Calculations on the (100) surface plane of orthorhombic ordered In0.8Ga0.2N (Imm2) (3.4 Å film) with r2SCAN+SOC yield a computed band gap of 1.4 eV. Measurements on In0.8Ga0.2N (alloy, P63mc) find a band gap of 0.98 eV (film, 10 K, photoluminescence). With DFT-HSE06, we obtain for monoclinic F8SiSr2 (C2/m) a computed band gap of 8.9 eV. With HISS, we obtain for the (11-20) surface plane of trigonal ordered In0.5Al0.5Sb0.5As0.5 (P3m1) (4.3 Å film) a computed band gap of 2.5 eV. With DFT-HSE06, we obtain for a thin film exposing the (11-20) face of Al2H2Sr (about 14 Å thick) a computed band gap of 0.0 eV. Calculations on the (11-20) surface plane of kotulskite (PdTe) (P63/mmc) (12.5 Å film) with HSE12s yield a computed band gap of 0.0 eV. As measured, bulk PdTe (NiAs type, P63/mmc) has a band gap of 0 eV (a metal, no gap). With DFT-HSE06, we obtain for tetragonal ordered CdS0.5Te0.25Se0.25 (I-4) a computed band gap of 1.7 eV. Calculations on the (001) surface plane of tetragonal C2TaZr (P4/nmm) (9.1 Å film) with DFT-HSE06 yield a computed band gap of 0.0 eV. With DFT-HSE06, we obtain for the (110) surface plane of cubic O6Ra2TaTl (Fm-3m) (6.0 Å film) a computed band gap of 1.9 eV. With EV93, we obtain for orthorhombic ordered In0.8Al0.2As0.4Sb0.6 (Imm2) a computed band gap of 0.2 eV. Calculations on orthorhombic Na2NiSe2 (Cmc21) with PBEsol+DMFT yield a computed band gap of 0.6 eV. With SG4, we obtain for the (100) surface of MgSn2Sb2 (Cmc21) (9.5 Å film) a computed band gap of 0.0 eV. Calculations on tetragonal Ir2Rh (I41/amd) with TASK yield a computed band gap of 0.0 eV. With DFT (LDA), we obtain for the (11-20) surface of Ti2GeN (R-3m) (6.0 Å film) a computed band gap of 0.0 eV. Calculations on the (110) surface plane of tetragonal GeIn2STe2 (I4mm) (5.9 Å film) with r2SCAN+SOC yield a computed band gap of 0.0 eV. With HISS, we obtain for the (100) surface of BaAg2BSe4 (I-42m) (17.0 Å film) a computed band gap of 0.0 eV. With rev-vdW-DF2, we obtain for a sheet of 1T-PtSe2 (P-3m1) (1 layer) a computed band gap of 1.3 eV. Measurements on PtSe2 (1T, P-3m1) find an optical gap of 0.75 eV (few layers, 2 layers, 300 K, spectroscopic ellipsometry).